DFT results

In experiments on unstrained ZnO (P63mc), the band gap is 3.37 eV (powder, 10 K, photoluminescence).
Q: What does HSE06 give for B1 zinc oxide (-0.75% uniaxial strain along [001])?
A: The calculated lowest direct band-gap energy E_dir is 3.861 eV.

Task: estimate the LDA result for AlO₆Pb₂Ta (#225) (-1% biaxial strain in the (001) plane).
Answer: calculated lowest direct band-gap energy E_dir 2.473 eV

Q: What does PBE0 give for Rb₂SnTe₄Zn (#121) (on the lattice of Rb2ZnGeTe4)?
A: The calculated lowest direct band-gap energy E_dir is 2.577 eV.

Task: estimate the HSE06 result for AlAs₂B₃Sb₂ (#8).
Answer: calculated lowest direct band-gap energy E_dir 0.577 eV

Task: estimate the PBEsol result for ordered RbLiCdSe₁.₅S₀.₅ (#5).
Answer: calculated lowest direct band-gap energy E_dir 1.582 eV

Q: What does HISS give for BaNiO₃ (barium nickelate) (#186) (+3% uniaxial strain along [11-20], other dimensions held)?
A: The calculated lowest direct band-gap energy E_dir is 3.801 eV.

Task: estimate the GW (G₀W₀@r2SCAN) result for CaCd2ZnSe4 (R3m) (at 4 GPa).
Answer: calculated lowest direct band-gap energy E_dir 2.059 eV

Task: estimate the LDA result for Cu3VS3Se (R3m).
Answer: calculated lowest direct band-gap energy E_dir 1.312 eV